Calculations on silver phosphate (Ag3PO4) (space group P-3m1) (uniaxial strain ε = +1% along [11-20]) with r²SCAN (remark: without LO-TO splitting) yield a top zone-centre optical mode of 1000 cm⁻¹. With SevenNet-l3i5 (machine-learned potential), we obtain for Ti2SiC (space group P4/mmm) (uniaxial strain ε = +0.5% along [100]) (remark: without LO-TO splitting) a top zone-centre optical mode of 527 cm⁻¹. Calculations on YCuSnS3 (space group P2_1/m) with HSE06 (remark: without LO-TO splitting) yield a top zone-centre optical mode of 301 cm⁻¹. With LDA, we obtain for MgCdO2 (space group R3m) (remark: without LO-TO splitting) a top zone-centre optical mode of 573 cm⁻¹. With GGA-PBEsol, we obtain for L21 TaCo2Ga (-3.6% isotropic strain within the (001) plane) (remark: without LO-TO splitting) a top zone-centre optical mode of 224 cm⁻¹. Calculations on rhombohedral barium bismuthate ([1-100], [0001] shear strain component = +2.25%) with r²SCAN (remark: doubtful: the cells may differ in a second way, such as a distortion that only some of them made, so their differences needn't come from the stated change; without LO-TO splitting) yield a top zone-centre optical mode of 515 cm⁻¹. Measurements on unstrained BaBiO3 (monoclinic distorted perovskite, C2/m) find a highest zone-centre phonon of 570 cm⁻¹ (Raman scattering). With MACE-MPA-0 (machine-learned potential), we obtain for TiCr2 (space group Fd-3m) (+1.5% isotropic strain within the (001) plane) (remark: without LO-TO splitting) a top zone-centre optical mode of 360 cm⁻¹. Calculations on Na2ThBr6 (space group P-31m) with HSE06+D3(BJ) (remark: without LO-TO splitting) yield a top zone-centre optical mode of 192 cm⁻¹. Calculations on InGa4As3Sb2 (space group R3m) with r²SCAN (remark: without LO-TO splitting) yield a top zone-centre optical mode of 259 cm⁻¹. With PET-MAD-S 1.6 (machine-learned potential), we obtain for Ga4AlN2Sb3 (space group R3m) (remark: without LO-TO splitting) a top zone-centre optical mode of 703 cm⁻¹. With GGA-PBEsol, we obtain for Zr5WC3 (space group P3m1) (remark: without LO-TO splitting) a top zone-centre optical mode of 599 cm⁻¹. Calculations on Mg3Te2Cl2 (space group I213) with PET-MAD-S 1.6 (machine-learned potential) (remark: without LO-TO splitting) yield a top zone-centre optical mode of 331 cm⁻¹. With HSEsol, we obtain for Co2SnGe2 (space group P-3m1) (remark: without LO-TO splitting) a top zone-centre optical mode of 342 cm⁻¹. Calculations on titanite-type CaGe2O5 (space group C2/c) (-1% biaxial strain in the (001) plane) with GGA-PBEsol (remark: without LO-TO splitting) yield a top zone-centre optical mode of 850 cm⁻¹. With r²SCAN, we obtain for BaNi3Ga2 (space group P6/mmm) (remark: without LO-TO splitting) a top zone-centre optical mode of 252 cm⁻¹. With GGA-PBEsol, we obtain for MgCeSn (space group I4/mmm) (+3% isotropic strain within the (100) plane) (remark: without LO-TO splitting) a top zone-centre optical mode of 235 cm⁻¹. With HSE06, we obtain for Sc2ZrN3 (space group Immm) (uniaxial strain ε = -0.5% along [010]) (remark: without LO-TO splitting) a top zone-centre optical mode of 562 cm⁻¹. With HSE06, we obtain for 2H-gallium arsenide ([0001], [11-20] shear strain component = +6.75%) (remark: without LO-TO splitting) a top zone-centre optical mode of 270 cm⁻¹. As measured, GaAs (P63mc) has a highest zone-centre phonon of 267 cm⁻¹ (nanostructure, Raman scattering at room temperature). With r²SCAN, we obtain for Ti4PdAg (space group Cmmm) (remark: without LO-TO splitting) a top zone-centre optical mode of 307 cm⁻¹. With r²SCAN, we obtain for CrGeN2 (space group P6_3/mmc) (remark: without LO-TO splitting) a top zone-centre optical mode of 757 cm⁻¹. With r²SCAN, we obtain for Eu2Pd4AsP3 (space group Amm2) (remark: without LO-TO splitting) a top zone-centre optical mode of 396 cm⁻¹. Calculations on Rb3Al2GaBi3H3 (space group R3) (uniaxial [1-100] strain of +3%, laterally clamped) with SevenNet-0+D3(BJ) (machine-learned potential) (remark: without LO-TO splitting) yield a top zone-centre optical mode of 1560 cm⁻¹. With HSE06, we obtain for ScZrGe4 (space group F-43m) (remark: without LO-TO splitting) a top zone-centre optical mode of 226 cm⁻¹. With r²SCAN, we obtain for BaAuIn3 (space group I4mm) (-1% biaxial strain in the (110) plane) (remark: without LO-TO splitting) a top zone-centre optical mode of 149 cm⁻¹. With BLYP, we obtain for BeHgCdSe3 (space group Imm2) (remark: without LO-TO splitting) a top zone-centre optical mode of 431 cm⁻¹. With GGA-PBEsol, we obtain for NbPt (space group Pmma) ([010], [001] shear strain component = +3.6%) (remark: without LO-TO splitting) a top zone-centre optical mode of 214 cm⁻¹. Calculations on LiBiTe2 (space group R-3m) with GGA-PBEsol (remark: without LO-TO splitting) yield a top zone-centre optical mode of 202 cm⁻¹. Calculations on SnSiC (space group P-3m1) with PET-OMat-S (machine-learned potential) (remark: without LO-TO splitting) yield a top zone-centre optical mode of 798 cm⁻¹. With GGA-PBEsol, we obtain for AgSn4 (space group I4/mmm) (remark: without LO-TO splitting) a top zone-centre optical mode of 113 cm⁻¹. With PET-OMAD-S (machine-learned potential), we obtain for SrZnCuGe2 (space group I-4m2) (remark: without LO-TO splitting) a top zone-centre optical mode of 224 cm⁻¹. Calculations on Ba2IrCu (space group R3m) (-1.5% isotropic strain within the (0001) plane) with r²SCAN (remark: without LO-TO splitting) yield a top zone-centre optical mode of 203 cm⁻¹. With r²SCAN, we obtain for Si5Ge (space group P3m1) (remark: without LO-TO splitting) a top zone-centre optical mode of 506 cm⁻¹.